Calculated properties

[vdW-DF-cx] YPdSn [P-62m, #189]: cell volume per atom = 21.4 Å3/atom
[r²SCAN] Sn4CdPbS2Te4 [Cm, #8] (remark: doubtful): average electron effective mass = 0.40 m_e
[r²SCAN] In2Al3As3P2 [Imm2, #44], at 2 GPa: lattice parameter a = 4.039 Å, b = 4.039 Å, lattice parameter c = 28.62 Å, crystal density = 4.248 g/cm³, mean nearest-neighbor separation = 2.450 Å, min. P–1NN distance = 2.396 Å
[r²SCAN] VCoGe [P6_3/mmc, #194], under biaxial strain of -1.6% in the (0001) plane: strain energy per atom = 8.738 meV atom⁻¹, average in-plane stress (tensile positive) = -7.060 GPa
[LDA] Sr5MgN2Sb2 [I4/mmm, #139]: calculated band gap Eg = 0.00 eV
[HSE] BaAgZnGa2 [I-4m2, #119]: cell volume per atom = 23.2 Å3/atom
[PET-OMat-S (machine-learned potential)] ordered TaW0.5Mo0.5 [Fm-3m, #225]: frequency of the lowest Γ-point optical mode (negative values denote imaginary frequencies) = 159.4 cm^-1
[SevenNet-l3i5 (machine-learned potential)] LiAuF4 [I4/mcm, #140]: cell volume per atom = 12.6 Å3/atom [experiment: LiAuF4 (C2/c): volume = 12.22 Å³/atom (diffraction)]
[r²SCAN] W2Nb2GeSi7 [P4mm]: DOS within ~0.4 eV of EF = 0.234 states/eV per atom
[HSE] Fe2InB2 [Cmmm, #65], fixed Fe2AlB2 cell: calculated band gap Eg = 0.00 eV
[PET-OMat-S (machine-learned potential)] ordered Sn0.125Ge0.875 [I-42m, #121]: cell volume per atom = 20.5 Å3/atom
[GGA-PBEsol] HfNiGe [P63mc]: ρλ perpendicular to the c-axis = 40.53 10⁻¹⁶ Ω m², out-of-plane (c-axis) ρλ product = 44.23 10⁻¹⁶ Ω m², Poisson's ratio from the Hill-averaged bulk and shear moduli = 0.258, polycrystalline longitudinal sound velocity = 5.037 km/s, isotropic aggregate VS = 2.876 km/s, elastic Debye temperature θD = 384.0 K